crystal & space group & system & functional & remark & result & observed \\
\hline
ilmenite-type MgGeO$_{3}$ & - & at 3 GPa & rigid-ion Morse (force field) & - & V/N 9.8 Å³ per atom & MgGeO3 (R-3) at ambient pressure: volume 9.67 Å³/atom (diffraction) \\
NbZr$_{2}$Ta$_{5}$Si$_{4}$ & Cmm2 & - & DFT-LDA & doubtful: it includes the strain energy of another functional's geometry & heat of formation -0.62 eV/atom & - \\
La$_{2}$GeBr$_{2}$ & - & 2D slab, +2.4% biaxial strain in its plane & DFT (r2SCAN) & - & energy difference ΔE with respect to the unstrained lattice 8.977 meV per atom; mean in-plane 2D stress (positive = tensile) 1.769 N/m & - \\
GaS & - & 2D slab & DFT (PBE) & - & lowest optical phonon frequency at Γ (imaginary shown as negative) 67.81 cm-1 & - \\
Y$_{2}$OTe$_{2}$ & P-6m2 & - & DFT (PBE) & doubtful & static relative permittivity 18.6 & - \\
MgZnSi$_{2}$N$_{4}$ & P2$_{1}$ & - & PBE+D3(BJ) & doubtful & m$_{h}$* (harmonic average over directions) 1.303 mₑ & - \\
CrAsO$_{4}$ & I-4 & - & HSE03 & - & net magnetization 0.50 Bohr magnetons per atom & - \\
MoSnO4 & Pmn21 & - & DFT (PBEsol) & - & calculated density 6.546 g/cm³; mean nearest-neighbour distance 2.020 angstrom; unit-cell parameter a 3.194 angstrom; lattice constant b 9.385 angstrom; lattice parameter c 4.717 angstrom; average distance from the Mo site to its 6 nearest neighbors 2.022 angstrom & - \\
Cu3Au-type PdCu$_{3}$ & - & started as Pm-3m & DFT (PBEsol) & - & D(E) averaged from about 0.2 eV below to about 0.2 eV above E$_{F}$ 0.387 states/eV per atom & - \\
PtNiFe2B4 & Pm & -3% biaxial strain in the (001) plane & DFT (PBEsol) & - & net magnetization 0.08 Bohr magnetons per atom & - \\
CaCl2-type CaBr$_{2}$ & - & -0.5% uniaxial strain along [010] & PET-OMat-S (machine-learned potential) & - & energy difference ΔE with respect to the unstrained lattice 0.036 meV per atom; longitudinal stress in uniaxial tension (+) or compression (−) -0.100 GPa & - \\
Mg$_{2}$PCl & R3m & - & MACE-MPA-0 (machine-learned potential) & - & V/N 25.4 Å³ per atom & - \\
Na$_{2}$TaNbO$_{6}$ & R3 & - & HSE06@PBE & - & calculated electronic band gap 4.51 eV & - \\
SnGeS$_{2}$ & Pmn2$_{1}$ & - & rev-vdW-DF2 & - & m$_{h}$* (harmonic average over directions) 0.317 mₑ & - \\
Nb$_{6}$AlSb & Pm-3 & - & PET-OMAD-S (machine-learned potential) & - & V/N 17.6 Å³ per atom & - \\
HfZrC$_{2}$ & R-3m & at 5 GPa & DFT (PBE) & - & ΔV/V -2.058 % & - \\
Sr2RuNbO6 & I4/m & +2.25% biaxial strain in the (001) plane & DFT (PBE) & - & net magnetization 0.10 Bohr magnetons per atom & - \\
LaTaN$_{2}$O & Fmmm & +2% uniaxial strain along [010], other dimensions held & DFT (r2SCAN) & doubtful & m$_{e}$* 0.38 mₑ & - \\
Pb2TeS & Imma & - & DFT (PBE) & - & calculated density 7.557 g/cm³; mean nearest-neighbour distance 3.013 angstrom; unit-cell parameter a 7.655 angstrom; lattice constant b 7.859 angstrom; lattice parameter c 8.387 angstrom; mean distance between the Pb site and its first-shell neighbors 3.610 angstrom & - \\
Ba$_{2}$PbSnO$_{6}$ & Fm-3m & - & MACE-MPA-0 (machine-learned potential) & - & V/N 15.5 Å³ per atom & - \\
CdZn11 & Pmm2 & +1% biaxial strain in the (100) plane & SevenNet-0 (machine-learned potential) & - & V/N 15.9 Å³ per atom & - \\
AuAlNCl & R3m & on the lattice of AgAlNCl & vdW-DF-cx & doubtful & ⟨v$_{F}$⟩ 2.160 10⁵ m/s & - \\
TiNb$_{2}$TaO$_{8}$ & Pm & - & DFT (PBEsol) & - & heat of formation -2.80 eV/atom & - \\
Ti$_{2}$AgCu & P4mm & +3.38% shear strain between [001] and [100] & DFT (PBE) & - & calculated electronic band gap 0.00 eV & - \\
WPO5 & Pnma & +1% uniaxial strain along [010] & DFT (PBEsol) & - & calculated electronic band gap 0.00 eV & - \\
WTaSe$_{2}$Te$_{2}$ & P-6m2 & - & rev-vdW-DF2 & - & D(E) averaged from about 0.2 eV below to about 0.2 eV above E$_{F}$ 0.548 states/eV per atom & - \\
AgPdSn & I4/mmm & - & DFT (PBEsol) & - & lowest optical phonon frequency at Γ (imaginary shown as negative) 68.13 cm-1 & - \\
WMoO$_{6}$ & - & 2D slab & DFT (PBE) & doubtful & VBM depth below vacuum 8.75 eV & - \\
HfZrTi$_{2}$O$_{8}$ & Cmm2 & +0.5% uniaxial strain along [100] & PET-MAD-S 1.6 (machine-learned potential) & - & V/N 11.6 Å³ per atom & - \\
S1 Se2 Te1 Zn4 & P3m1 & +2% biaxial strain in the (0001) plane & r²SCAN+D3(BJ) & - & calculated smallest valence-to-conduction band gap at the same k-point 0.930 eV & - \\
h-BN & - & +2.4% biaxial strain in the (0001) plane & vdW-DF-cx & - & energy difference ΔE with respect to the unstrained lattice 32.97 meV per atom; mean in-plane normal stress in the tension-positive convention 24.22 GPa & - \\
HgZnSTe & P3m1 & at 3 GPa & Stillinger-Weber (force field) & - & V/N 25.1 Å³ per atom & - \\